Calculated properties

crystal  space group  system  theory  remark  result  measured
Al5W  P6_322  -  r²SCAN, for the best-conducting or the mean polarisation  above a zero of ε1 at 0.74 eV that is too damped to count  lowest plasmon energy ħω_p (highest-conductivity or averaged polarization) 18.32 eV  -
spinel CdAl2O4  Fd-3m  -  r²SCAN0  -  enthalpy of formation -2.75 eV atom⁻¹  formation enthalpy -1917 kJ/mol (298 K, Kubaschewski's thermochemical tables)
(22-1)-oriented BeHg2Te3 surface  Cc  -  r2SCAN meta-GGA  -  surface energy γ 0.27 J m⁻²  -
Cu3Se2S  Cmcm  -  Boltzmann equation in the hybrid HSE06  without scattering by electrons; metallic, and in good metals electrons carry most of the heat; the lattice part leaves out scattering by electrons, so may be too high  lattice thermal conductivity anisotropy κ_max/κ_min at 300 K (HSE06) 2.87; HSE06 lattice thermal conductivity along the least conductive direction at 300 K 1.19 W/(m·K); average lattice thermal conductivity at 300 K from the Boltzmann transport equation (HSE06) 2.54 W/(m·K)  -
IrZrSb  F-43m  -  G0W0 with spin-orbit coupling  -  computed bandgap energy 1.75 eV  optical gap 1.9 eV (diffuse reflectance)
NiLuSi2  Cmcm  -  Ziman's formula (on r²SCAN's electron-phonon coupling, with PBEsol's spin-orbit correction)  -  temperature coefficient of the phonon-limited resistivity at 300 K (r2SCAN, with any spin-orbit correction) 0.381 % per K  -
Dy3BiO4Cl4  P4mm  -  r²SCAN+rVV10  -  V/N 17.0 Å3/atom  -
In2TeS2  I4_1md  -  r²SCAN+rVV10  -  static relative permittivity 8.3  -
BeHgSe2  I-42d  -  r²SCAN+rVV10  -  V/N 22.0 Å3/atom  -
YAsS  Pnma  -  r²SCAN+rVV10  -  incompressibility 90 GPa  -
FeCo5Al4  P4/mmm  (105) surface  r2SCAN meta-GGA  -  surface energy γ 2.41 J m⁻²  -
AlZr8  I4/mmm  -  phonons alone in r²SCAN, at 300 K  -  r2SCAN electron mean free path at 300 K, including any spin-orbit correction 1.8 nm; r2SCAN electron-phonon resistivity at 300 K, SOC-corrected where applicable 96.50 micro-ohm cm  -
CdBiO3  R3  temperature: 300  Boltzmann equation in the hybrid HSE06  -  average lattice thermal conductivity at 300 K from the Boltzmann transport equation (HSE06) 2.33 W/(m·K); lattice contribution to the thermal conductivity at 300 K, minimized over direction (Boltzmann equation, HSE06 hybrid functional) 1.84 W/(m·K); lattice thermal conductivity anisotropy ratio κ_max/κ_min at 300 K (BTE, HSE06) 1.40; HSE06 mean relative line width of the phonon modes at 300 K from the Peierls-Boltzmann equation 5.50 %; wave-like tunneling fraction of κL at 300 K from the Boltzmann transport equation with HSE06 20.00 %  -
Fe5Al2Si  I4/mmm  (114) surface  r2SCAN meta-GGA  -  E_vac − EF 4.64 eV  -
CoCuSr2N2  P4_2/mnm  -  r2SCAN meta-GGA  -  maximum on-site magnetic moment 1.50 Bohr magnetons; saturation magnetic polarisation Js 0.00 T; Fermi-level spin polarization magnitude 0.00 %; energy by which FM order is favored over the best competing order -18 meV per magnetic atom  -
Zn4TeS3  Pmn2_1  -  AMSET without the carriers' screening of phonons (r²SCAN's bands fitted to HSE06's, with spin-orbit coupling)  -  relative contribution of polar optical phonons to hole scattering in the pure crystal at 600 K 95 %; AMSET peak σS² along the most favorable axis divided by σS² along the least favorable axis at equal p-type doping and 600 K 2.0; p-type PF_max (AMSET, best axis, 600 K) 8.2 μW/(cm K²); AMSET electrical conductivity at 600 K for a hole concentration of 10¹⁹ cm⁻³ 13 S/cm; μp from AMSET at 600 K and 10¹⁹ holes/cm³ 8 cm²/Vs  -
Ti3ZnN2  P6_3/mmc  -  r2SCAN meta-GGA  -  ρ_calc 5.53 g/cm^3; formation energy with respect to competing phases 43 meV atom⁻¹; E_coh 5.59 eV atom⁻¹; Fermi-level density of states 0.38 per eV per atom  -
Nb2Ba4O9  P6_3/m  -  r²SCANh  -  computed bandgap energy 4.98 eV  -
magnesium hafnate  R3c  temperature: 300  Boltzmann equation in PET-MAD, on a structure that the potential relaxed and DFT didn't  -  fractional contribution of the wave-like channel to κph at T = 300 K from the BTE using a machine-learning potential (MLP) 2.48 %; 4ph share of the total scattering rate of heat-carrying phonons at 300 K (phonon BTE with an ML potential) 4.0 %; phonon MFP at 50% of cumulative κL at 300 K from the Boltzmann transport equation with an MLIP 61.9 nm; phonon thermal conductivity along a at 300 K from the BTE with MLIP force constants 11.14 W/(m·K); bb component of the lattice thermal conductivity tensor at 300 K (BTE with MLIP force constants) 11.14 W/(m·K); lattice thermal conductivity along [001] at 300 K obtained by solving the BTE with MLIP force constants 13.74 W/(m·K)  -
ZrHf4C4  C2/m  -  r2SCAN meta-GGA  -  ρ_calc 11.21 g/cm^3; formation energy with respect to competing phases 17 meV atom⁻¹; E_coh 7.88 eV atom⁻¹; Fermi-level density of states 0.23 per eV per atom  -
Ti2Si  I4/mcm  -  r²SCAN, from the optical spectrum  -  intraband plasma frequency 3.13 eV  -
ZnMgS2  P-4m2  -  HSEsol  -  enthalpy of formation -1.26 eV atom⁻¹  -
Ca3Ge2P4  P2_1/c  -  HSE06 hybrid DFT  -  electron complexity factor (HSE06) 3.3; HSE06 electron effective mass along the lightest direction 0.34 m_0; HSE06 electron effective mass along the heaviest direction 1.52 m_0; min[E_CB2(k) − E_CB1(k)] for k near the CBM (HSE06) 0.00 eV; assured electron Fermi-surface complexity factor Nv*K* at the HSE06 level 3.1; assured electron density-of-states effective mass (HSE06) 0.96 m_0  -
InCo2Nd2  P4/mbm  -  r2SCAN meta-GGA  -  shear modulus 27 GPa; E 71 GPa  -
Co2HoGe2  I4/mmm  -  r2SCAN meta-GGA  4f moments left out  magnetic moment 0.00 μ_B/atom  saturation moment per atom 1.78 μB (in a saturating field, along c, 1.85 K, SQUID magnetization isotherm up to 70 kOe)
NiCuS2  Cmc2_1  -  Meep, on r²SCAN+rVV10  -  extinction ratio of the wire-grid polariser at a wavelength of 365 nm 12.7 dB; pass-axis transmittance of the wire grid at 365 nm 62 %  -
BaMg2S3  Immm  -  HSE06 hybrid DFT  -  magnetic moment 0.00 μ_B/atom  -
GaAg2BO4  I-4  -  r2SCAN meta-GGA  -  incompressibility 153 GPa  -
InTi2C MAX phase  -  -  r2SCAN meta-GGA  -  shear modulus 107 GPa; E 254 GPa  -
Li4Ni3Ti5O16  P2/m  -  r²SCAN+U  -  enthalpy of formation -2.53 eV atom⁻¹  -
(110)-oriented Al2SiTe surface  I-42d  -  r²SCAN+rVV10  -  surface energy γ 0.84 J m⁻²  -
Sn2OF5  C2/m  -  HSE06 hybrid DFT  -  computed Eg (direct) 3.89 eV  -